DFT results

crystal & space group & system & functional & remark & result & measured \\
\hline
tetragonal ScAgTe2 & #113 & (001) surface, t_film = 18.2 Å & GGA-PBEsol & - & theoretical bandgap energy 0.69 eV & - \\
monoclinic TaCl4 & #12 & - & HSE06+D3(BJ) & - & theoretical width of the largest electronic gap close to EF 2.143 eV; theoretical energy separation between the highest filled and lowest empty states 2.143 eV & - \\
monoclinic Ta2Mn2NbNi & #12 & - & HSE & - & theoretical bandgap energy 0.00 eV & - \\
BaAuGa2 & Cmcm & (001) surface, 10.8 Å film & r²SCAN & - & theoretical bandgap energy 0.00 eV & - \\
orthorhombic Al2MnWO8 & #65 & (100) surface, t_film = 9.3 Å & HISS & doubtful: the result may owe much to the strain of another method's geometry & IP 7.01 eV & - \\
monoclinic AlIn3B4Sb6As2 & #8 & - & r2SCAN+rVV10 & - & mass density 5.658 g/cm^3; average nearest-neighbor distance 2.349 angstrom; lattice constant a 28.32 angstrom; lattice parameter b 3.993 angstrom; lattice constant c 6.934 angstrom; β angle of the conventional unit cell 104.2 degrees & - \\
tetragonal HfZrAg & #107 & (100) surface, t_film = 4.8 Å & LDA & - & density of states within about 0.2 eV of the Fermi energy 1.329 states/eV per atom & - \\
monoclinic PdAu2Zn6 & #12 & (001) surface, t_film = 7.8 Å & PET-OMAD-S (machine-learned potential) & - & surface energy 1.21 J/m² & - \\
hexagonal ZrPtSi & #186 & (10-10) surface, t_film = 7.3 Å & r²SCAN & - & workfunction 4.90 eV & - \\
monoclinic Hf2CoSi2 & #12 & (010) surface, t_film = 7.7 Å & GGA-PBEsol & - & theoretical bandgap energy 0.00 eV & - \\
monoclinic FrNbOBr4 & #5 & neutral vacant francium site (Va_Fr), 35-atom supercell & HSE & - & theoretical width of the largest electronic gap close to EF 1.637 eV; theoretical energy separation between the highest filled and lowest empty states 1.127 eV; total magnetization of the cell 1 μ_B; maximum local spin moment 0.454 μ_B & - \\
orthorhombic Cu2GeTe3 & #44 & - & MACE-MPA-0 (machine-learned potential) & - & average volume per atom 27.8 Å³ per atom & - \\
wurtz-stannite MgCu2SiS4 & - & substitutional scandium impurity at the copper site (Sc_Cu), site fraction 1/8 & r²SCAN & - & theoretical width of the largest electronic gap close to EF 1.582 eV; theoretical energy separation between the highest filled and lowest empty states 0.019 eV & undoped MgCu2SiS4 (Pmn21): band gap = 3.2 eV (powder, UV/Vis/NIR diffuse reflectance) \\
tetragonal K4AgCl5 & #79 & - & LDA & - & theoretical Eg (direct) 2.902 eV & - \\
ScCoH3 & Cmcm & - & PET-OMat-S (machine-learned potential) & - & formation enthalpy -0.47 eV per atom & - \\
orthorhombic WPt5 & #65 & (010) surface, t_film = 17.6 Å & GGA-PBEsol & - & surface energy 1.95 J/m² & - \\
hexagonal TaW2MoN4 & #187 & (11-20) surface, t_film = 5.7 Å & PET-OMat-S (machine-learned potential) & - & surface energy 1.90 J/m² & - \\
monoclinic CsSrN9 & #15 & neutral vacant nitrogen site (Va_N) (site 3 of 5), 44-atom supercell & HSE & - & theoretical width of the largest electronic gap close to EF 3.168 eV; theoretical energy separation between the highest filled and lowest empty states 1.992 eV; total magnetization of the cell 1 μ_B; maximum local spin moment 0.172 μ_B & - \\
Ba2YHfO6 & Fm-3m & neutral Ba vacancy, 40-atom cell, from the pure elements & r2SCAN+rVV10 & - & defect formation energy 9.79 eV & - \\
monoclinic Fe9Ge & #12 & (010) surface, t_film = 4.0 Å & HSE & - & density of states within about 0.2 eV of the Fermi energy 0.259 states/eV per atom; degree of spin polarisation around EF 11.47 %; maximum local spin moment 3.267 μ_B & - \\
orthorhombic LaAuGaAl2 & #44 & (100) surface, t_film = 4.3 Å & PET-OMat-S (machine-learned potential) & - & surface energy 1.05 J/m² & - \\
monoclinic Au2CuSn4 & #12 & (001) surface, t_film = 17.6 Å & HSE & - & density of states within about 0.2 eV of the Fermi energy 0.332 states/eV per atom & - \\
tetragonal ordered Ga0.5Al0.5N & #129 & neutral vacant aluminum site (Va_Al), 32-atom supercell & GGA-PBEsol & doubtful: the moment doesn't fit the electron count, so bands are partly filled on this k-mesh & total magnetization of the cell 1.948 μ_B; maximum local spin moment 0.342 μ_B & - \\
monoclinic ZrTiMo2C4 & #12 & (010) surface, t_film = 7.7 Å & r²SCAN & - & average nearest-neighbor distance 2.053 angstrom; separation of the film's two opposite outermost atomic planes 6.279 angstrom; minimum interatomic distance 1.957 angstrom & - \\
ThRh2B2C & I4/mmm & (100) surface, 5.8 Å film & r²SCAN & - & workfunction 4.11 eV & - \\
hexagonal Ta2MoCrN4 & #187 & (11-20) surface, t_film = 4.2 Å & r2SCAN+rVV10 & - & theoretical bandgap energy 0.00 eV & - \\
trigonal B3P2As & #156 & - & GGA-PBEsol & - & lattice constant a 3.258 angstrom; lattice constant c 7.982 angstrom & - \\
hexagonal BaZnSn & #194 & (11-20) surface, t_film = 4.6 Å & r²SCAN & - & IP 3.07 eV & - \\
orthorhombic In2GaAlN4 & #38 & neutral vacant indium site (Va_In), 32-atom supercell, elemental reference states & HSE & doubtful: it includes the strain energy of another functional's geometry & defect formation energy 6.06 eV & - \\
V2Ir3Zn & P4/mmm & (101) surface, 10.7 Å film & HSEsol & doubtful: it includes the strain energy of another functional's geometry & surface energy 2.73 J/m² & - \\
monoclinic Sc3In3Al2N8 & #5 & substitutional cadmium impurity at the scandium site (Cd_Sc) (site 3 of 3), site fraction 1/6 & r²SCAN & - & lattice constant a 6.411 angstrom; lattice parameter b 12.90 angstrom; lattice constant c 5.445 angstrom; mean dopant–neighbour distance over the 6 closest atoms 2.321 angstrom; volume change per atom 1.322 % & - \\
orthorhombic RbH3O2 & #36 & - & GW (G₀W₀@HSE06) & - & theoretical width of the largest electronic gap close to EF 7.460 eV; theoretical energy separation between the highest filled and lowest empty states 7.460 eV & - \\